With GW (G₀W₀@HSE06), we obtain for InAlGa2As3Sb [Cm] (+2% biaxial strain in the (100) plane, other dimensions held) a calculated band gap E_g of 0.84 eV. With DFT (r2SCAN), we obtain for Al3Co2Ru [P4/mmm] an elastic modulus C33 of 367.5 GPa, an elastic modulus C44 of 144.4 GPa, a ν_VRH of 0.230, a longitudinal wave speed c_L in a polycrystal of 7.423 km s⁻¹, a transverse elastic wave velocity in the polycrystal of 4.397 km s⁻¹ and a Debye temperature from elastic constants of 633.4 K. Calculations on TlKO [R-3m] with DFT (LDA) (remark: without LO-TO splitting) yield a top zone-centre optical mode of 380 1/cm. With DFT-PBEsol, we obtain for Ag2ZnTiS4 [I-4] a ΔE_f of -0.69 eV atom⁻¹. Calculations on AlAgPtW [F-43m] with DFT (r2SCAN) yield an electronic density of states near the Fermi level (within about 0.2 eV) of 1.105 states/eV per atom and a mean Fermi velocity ⟨v_F⟩ of 2.070 10⁵ m/s. With DFT (r2SCAN), we obtain for Pd5Mn [P-62m] (remark: not the ground state) a magnetic moment of 0.93 μB/atom. With DFT-PBEsol, we obtain for Ni3CoLu2 [R-3m] a magnetic moment of 0.08 μB/atom. Experimentally, BiSbO4 (C2/c) has a static permittivity of 19.3 (powder, microwave dielectric measurement). Calculations on BiSbO4 [I4_1/a] with r2SCAN+D3(BJ) yield a low-frequency dielectric constant of 32.8.